At the r²SCAN level, MoWSiGe3 (#8) (periodic 2/2 multilayer) shows a Debye characteristic temperature from elastic data of 547.1 K. According to MS2, Ag2SnAsP (#10) (periodic 1/1 multilayer) (remark: doubtful: it includes the strain energy of another functional's geometry) has an E_f of 0.15 eV atom⁻¹. At the GGA-PBEsol level, ZnGa2S4 (#111) shows an average electron effective mass of 0.22 m_0. According to DFT-LDA, LiCuSiS3 (#1) (periodic 1/1 multilayer) (remark: doubtful) has an average electron effective mass of 0.53 m_0. According to r²SCAN, ScCo2Al2 (#139) has an E_f of -0.23 eV atom⁻¹. At the vdW-DF2 level, Ba2Cu2BiAs (P-3m1) (2 + 2 superlattice) shows a density of states N(E) averaged over approximately EF ± 0.4 eV of 0.220 states/eV per atom. According to HSEsol, SrPtSi2Ge (#107) has a theoretical band gap Eg of 0.00 eV. At the GGA-PBEsol level, Y5B (#166) shows a theoretical band gap Eg of 0.00 eV. At the r²SCAN level, Hf2Zr4Pt3Rh3 (Pmmn) (2 + 2 superlattice) shows a density of states N(E) averaged over approximately EF ± 0.4 eV of 0.469 states/eV per atom. According to PET-OMat-S (machine-learned potential), RuWCo2 (#25) (periodic 3/3 multilayer) has a volume of 12.6 A^3/atom. At the HSE level, a free-standing 2D crystal of Mn2Ga2Se5 (parallel bilayer, Se-on-Se stacking) shows a net magnetic moment μ of 1.11 Bohr magnetons per atom. According to EAM (force field), W2Ag2CuAl3 (#99) has a volume of 16.3 A^3/atom. At the GGA-PBEsol level, Sc3BiSe2 (#71) shows a volume of 21.9 A^3/atom. According to r²SCAN, PdAu (R-3m) (4 + 4 superlattice) has a density of states N(E) averaged over approximately EF ± 0.4 eV of 0.775 states/eV per atom. At the MS-PBEl level, TaNbAl6 (P4/nmm) (2 + 2 superlattice) shows an E_f of -0.38 eV atom⁻¹. According to GGA-PBEsol, AuIn2 (#194) has a volume of 22.4 A^3/atom. Measurements on AuIn2 (Fm-3m) find a volume of 22.91 Å³/atom (diffraction). At the MACE-MPA-0 (machine-learned potential) level, Fe6ScAlN (#99) (periodic 1/1 multilayer) (remark: doubtful: it relaxed to a cell whose proportions differ from the given one's by over 8%) shows an E_f of -0.19 eV atom⁻¹. According to MACE-MPA-0 (machine-learned potential), YbPdPtPb (P4/mmm) (3 + 3 superlattice) has a volume of 20.5 A^3/atom. At the DFT-LDA level, ZrTiSi (#129) (periodic 1/1 multilayer) shows a volume of 16.9 A^3/atom. At the DFT-LDA level, NbMo2Ru3 (#187) (remark: doubtful: it includes the strain energy of another functional's geometry) shows an E_f of 0.06 eV atom⁻¹. According to r²SCAN, A15 Ta3Pt has a density of states N(E) averaged over approximately EF ± 0.4 eV of 0.941 states/eV per atom. According to RPA@r²SCAN, Hf2GaC (#166) has an E_f of -0.79 eV atom⁻¹. According to MACE-MPA-0 (machine-learned potential), CoIrAl2 (#123) (periodic 2/2 multilayer) has a volume of 12.7 A^3/atom. At the HSE06+D3 level, a free-standing 2D crystal of BSe shows a theoretical lowest direct bandgap of 4.289 eV. According to r²SCAN, IrPtSi2 (Pmc21) (1 + 1 superlattice) has a volume of 14.6 A^3/atom. At the PET-OMAD-S (machine-learned potential) level, Ca2Pt2Zn (#71) shows a volume of 20.4 A^3/atom. At the PET-OMat-S (machine-learned potential) level, CaNiSnGe2 (I4mm) shows an E_f of -0.38 eV atom⁻¹. According to rSCAN, SiGe3C (#44) (remark: doubtful: it includes the strain energy of another functional's geometry) has an E_f of 0.37 eV atom⁻¹. According to HSEsol, Tl2Al2P2SbAs (#6) (periodic 2/2 multilayer) has a theoretical band gap Eg of 0.00 eV. According to EAM (force field), Fe2Pt2NiAuCu2 (#115) (periodic 1/1 multilayer) has a volume of 12.6 A^3/atom. According to HSE, Sn2Bi2Te3Se3 (#6) (periodic 1/1 multilayer) (remark: doubtful: it includes the strain energy of another functional's geometry) has an E_f of -0.26 eV atom⁻¹. According to SevenNet-0 (machine-learned potential), Y2Co4SiGe (#38) (periodic 1/1 multilayer) has an E_f of -0.57 eV atom⁻¹.